First-principles data

* CuHfSe3Tl (space group Cmcm, no. 63): DFT-PBEsol G_Hill 25.65 GPa, Hill-averaged Young's modulus 64.40 GPa, Poisson's ratio (Voigt–Reuss–Hill average) 0.255, longitudinal acoustic velocity (polycrystalline average) 3.056 km/s, transverse acoustic velocity vT in polycrystalline form 1.752 km/s
* BiCoIn2Sn (space group P3m1, no. 156): PET-OMat-S (machine-learned potential) G_Hill 10.75 GPa, Hill-averaged Young's modulus 29.82 GPa, elastic constant C11 56.06 GPa, elastic constant C12 34.86 GPa, elastic constant C13 40.50 GPa, elastic constant C33 50.00 GPa
* Mg2BeSTe2 (space group Imm2): DFT-PBEsol G_Hill 15.79 GPa, Hill-averaged Young's modulus 42.81 GPa, Poisson's ratio (Voigt–Reuss–Hill average) 0.355, longitudinal acoustic velocity (polycrystalline average) 4.355 km/s, transverse acoustic velocity vT in polycrystalline form 2.062 km/s
* HgZnSSe (space group P63mc): Stillinger-Weber (force field) G_Hill 28.29 GPa, Hill-averaged Young's modulus 74.88 GPa, elastic constant C11 109.7 GPa, elastic constant C12 52.46 GPa, elastic constant C13 48.56 GPa, elastic constant C33 117.1 GPa
* AsGa4NPSb (space group I-4, no. 82): DFT-PBEsol G_Hill 46.47 GPa, Hill-averaged Young's modulus 117.6 GPa, highest Γ-point phonon frequency of the simulation cell 513.2 1/cm, alloy formation enthalpy from the I-42m parent compounds Ga4NP2As and Ga4NSb2As 12.22 meV per atom, Poisson's ratio (Voigt–Reuss–Hill average) 0.266, Vickers hardness HV from an empirical formula 7.017 GPa
* CaMgTl2Br6 (space group R-3): MACE-MPA-0 (machine-learned potential) G_Hill 9.11 GPa, Hill-averaged Young's modulus 23.83 GPa, elastic constant C11 36.03 GPa, elastic constant C12 18.39 GPa, elastic constant C13 13.60 GPa, elastic constant C33 26.95 GPa
* ordered Hf0.25Zr0.75Au2 (space group Immm, no. 71): PET-OMAD-S (machine-learned potential) G_Hill 38.45 GPa, Hill-averaged Young's modulus 106.6 GPa, Poisson's ratio (Voigt–Reuss–Hill average) 0.386, longitudinal acoustic velocity (polycrystalline average) 3.659 km/s, transverse acoustic velocity vT in polycrystalline form 1.576 km/s, θD from the mean sound velocity 201.8 K
* Sr2ZnO2I2 (space group C2/m): DFT-PBEsol G_Hill 16.97 GPa, Hill-averaged Young's modulus 43.99 GPa, Poisson's ratio (Voigt–Reuss–Hill average) 0.296, longitudinal acoustic velocity (polycrystalline average) 3.352 km/s, transverse acoustic velocity vT in polycrystalline form 1.804 km/s
* Ag2BaSnTe4 (space group I222, no. 23): optB88-vdW G_Hill 10.54 GPa, Hill-averaged Young's modulus 27.82 GPa, Poisson's ratio (Voigt–Reuss–Hill average) 0.319, longitudinal acoustic velocity (polycrystalline average) 2.626 km/s, transverse acoustic velocity vT in polycrystalline form 1.354 km/s, θD from the mean sound velocity 137.4 K
* Bi4S4I3Cl (space group Cm): rVV10 G_Hill 11.72 GPa, Hill-averaged Young's modulus 30.28 GPa, Poisson's ratio (Voigt–Reuss–Hill average) 0.292
* Hg4Mg2Se3Te3 (space group P1, no. 1): PET-OMat-S (machine-learned potential) G_Hill 13.10 GPa, Hill-averaged Young's modulus 35.20 GPa, highest Γ-point phonon frequency of the simulation cell 272.3 1/cm, alloy formation enthalpy from the Imm2 parent compounds MgHg2Te3 and MgHg2Se3 18.63 meV per atom, Poisson's ratio (Voigt–Reuss–Hill average) 0.344, longitudinal acoustic velocity (polycrystalline average) 2.974 km/s
* Pd3V (space group Pm-3m, no. 221): SevenNet-l3i5 (machine-learned potential) G_Hill 66.14 GPa, Hill-averaged Young's modulus 176.6 GPa, elastic constant C11 234.0 GPa, elastic constant C12 150.7 GPa, elastic constant C44 90.19 GPa, Poisson's ratio (Voigt–Reuss–Hill average) 0.335 [experiment: Pd3V (I4/mmm): shear modulus 75.5 GPa (ultrasonic sound velocities at 10 MHz)]
* InAl3AsSb3 (space group R3m): PET-OMat-S (machine-learned potential) G_Hill 26.77 GPa, Hill-averaged Young's modulus 67.91 GPa, elastic constant C11 90.03 GPa, elastic constant C12 32.14 GPa, elastic constant C13 25.35 GPa, elastic constant C33 94.56 GPa
* powellite (CaMoO4): PET-OMAD-S (machine-learned potential) G_Hill 35.17 GPa, Hill-averaged Young's modulus 92.19 GPa, elastic constant C11 140.9 GPa, elastic constant C12 66.17 GPa, elastic constant C13 49.29 GPa, elastic constant C33 124.1 GPa [experiment: shear modulus 39.84 GPa (293 K, Hill average from single-crystal elastic constants), Young's modulus 103 GPa, C11 144 GPa (powellite, single crystal, 298 K), C12 64.8 GPa (single crystal, 293 K), C13 44.8 GPa (single crystal, 293 K), C33 126.5 GPa (tetragonal, single crystal, 298 K)]
* Sc2Co3PtAg2 (space group Fmmm): PET-OMat-S (machine-learned potential) G_Hill 59.06 GPa, Hill-averaged Young's modulus 153.3 GPa, highest Γ-point phonon frequency of the simulation cell 270.1 1/cm, Poisson's ratio (Voigt–Reuss–Hill average) 0.297, longitudinal acoustic velocity (polycrystalline average) 4.700 km/s, transverse acoustic velocity vT in polycrystalline form 2.524 km/s
* Co4GaTi (space group F-43m, no. 216): SevenNet-0 (machine-learned potential) G_Hill 47.35 GPa, Hill-averaged Young's modulus 129.5 GPa, elastic constant C11 205.6 GPa, elastic constant C12 141.1 GPa, elastic constant C44 61.21 GPa, Poisson's ratio (Voigt–Reuss–Hill average) 0.367
* Ga3InPSb3 (space group P3m1, no. 156): GAM G_Hill 25.11 GPa, Hill-averaged Young's modulus 62.02 GPa, elastic constant C11 71.55 GPa, elastic constant C12 25.88 GPa, elastic constant C13 15.35 GPa, elastic constant C33 96.07 GPa
* BiGa2Rh4SbV4 (space group I-4, no. 82): DFT-PBEsol G_Hill 48.86 GPa, Hill-averaged Young's modulus 133.2 GPa, elastic constant C11 221.0 GPa, elastic constant C12 135.5 GPa, elastic constant C13 133.4 GPa
* AgAl2CuTe4 (space group I-4, no. 82): DFT-r2SCAN G_Hill 21.98 GPa, Hill-averaged Young's modulus 57.77 GPa, highest Γ-point phonon frequency of the simulation cell 320.6 1/cm, alloy formation enthalpy from the I-42d parent compounds AgAlTe2 and CuAlTe2 6.939 meV per atom, Poisson's ratio (Voigt–Reuss–Hill average) 0.314, longitudinal acoustic velocity (polycrystalline average) 3.922 km/s
* Ag2S2Sr (space group I41/amd, no. 141): PET-OMAD-S (machine-learned potential) G_Hill 15.51 GPa, Hill-averaged Young's modulus 41.35 GPa, elastic constant C11 68.06 GPa, elastic constant C12 12.38 GPa, elastic constant C13 28.61 GPa, elastic constant C33 119.6 GPa
* ordered Rb2S0.5Te0.5 (space group R-3m, no. 166): PET-OMat-S (machine-learned potential) G_Hill 5.96 GPa, Hill-averaged Young's modulus 15.53 GPa, elastic constant C11 19.88 GPa, elastic constant C12 9.27 GPa, elastic constant C13 9.98 GPa, elastic constant C33 20.85 GPa
* BaCaO4Pd (space group P2/m, no. 10): DFT (LDA) G_Hill 46.99 GPa, Hill-averaged Young's modulus 122.5 GPa, highest Γ-point phonon frequency of the simulation cell 520.3 1/cm, alloy formation enthalpy from the Cmmm parent compounds Ba2PdO4 and Ca2PdO4 -6.215 meV per atom, Poisson's ratio (Voigt–Reuss–Hill average) 0.303, longitudinal acoustic velocity (polycrystalline average) 5.649 km/s
* RhAl3 (space group C2/c): PET-OMAD-S (machine-learned potential) G_Hill 53.74 GPa, Hill-averaged Young's modulus 141.2 GPa, Poisson's ratio (Voigt–Reuss–Hill average) 0.314, longitudinal acoustic velocity (polycrystalline average) 6.127 km/s, transverse acoustic velocity vT in polycrystalline form 3.193 km/s, θD from the mean sound velocity 436.4 K
* Ga2AlAsS3 (space group Cm): PET-OMAD-S (machine-learned potential) G_Hill 22.68 GPa, Hill-averaged Young's modulus 56.47 GPa, highest Γ-point phonon frequency of the simulation cell 493.1 1/cm, Poisson's ratio (Voigt–Reuss–Hill average) 0.245, longitudinal acoustic velocity (polycrystalline average) 4.315 km/s, transverse acoustic velocity vT in polycrystalline form 2.509 km/s
* AgAl4In2Li5Se12 (space group I-4, no. 82): MACE-MPA-0 (machine-learned potential) G_Hill 17.17 GPa, Hill-averaged Young's modulus 44.28 GPa, elastic constant C11 48.53 GPa, elastic constant C12 23.43 GPa, elastic constant C13 30.47 GPa, elastic constant C33 52.15 GPa
* WRuAl2 (space group P4/mmm): PET-OMat-S (machine-learned potential) G_Hill 44.49 GPa, Hill-averaged Young's modulus 123.5 GPa, elastic constant C11 251.9 GPa, elastic constant C12 170.4 GPa, elastic constant C13 148.5 GPa, elastic constant C33 226.4 GPa
* ordered Si0.5Ge0.125Sn0.375 (space group Cmm2, no. 35): GFN1-xTB (tight binding) (remark: doubtful: this method may have relaxed the cell to another structure than the given one) G_Hill 24.37 GPa, Hill-averaged Young's modulus 65.29 GPa
* CaSi2 (space group P4332, no. 212): DFT-r2SCAN G_Hill 26.15 GPa, Hill-averaged Young's modulus 69.69 GPa, elastic constant C11 86.37 GPa, elastic constant C12 61.03 GPa, elastic constant C44 42.29 GPa, Poisson's ratio (Voigt–Reuss–Hill average) 0.333
* CdSnSr (space group P63mc, no. 186): PET-OMat-S (machine-learned potential) G_Hill 25.21 GPa, Hill-averaged Young's modulus 61.68 GPa, elastic constant C11 75.97 GPa, elastic constant C12 30.36 GPa, elastic constant C13 21.63 GPa, elastic constant C33 47.16 GPa
* Al4Mo2Sc (space group I4/mmm, no. 139): SevenNet-0 (machine-learned potential) G_Hill 32.73 GPa, Hill-averaged Young's modulus 90.61 GPa, elastic constant C11 174.8 GPa, elastic constant C12 122.0 GPa, elastic constant C13 96.98 GPa, elastic constant C33 193.1 GPa
* CaS3Sn2 (space group P-3m1, no. 164): PET-MAD-S 1.6 (machine-learned potential) G_Hill 31.70 GPa, Hill-averaged Young's modulus 80.65 GPa, elastic constant C11 94.93 GPa, elastic constant C12 32.32 GPa, elastic constant C13 45.80 GPa, elastic constant C33 94.11 GPa
* beta-Be3N2: DFT-PBEsol G_Hill 178.8 GPa, Hill-averaged Young's modulus 420.8 GPa, elastic constant C11 481.4 GPa, elastic constant C12 126.5 GPa, elastic constant C13 75.79 GPa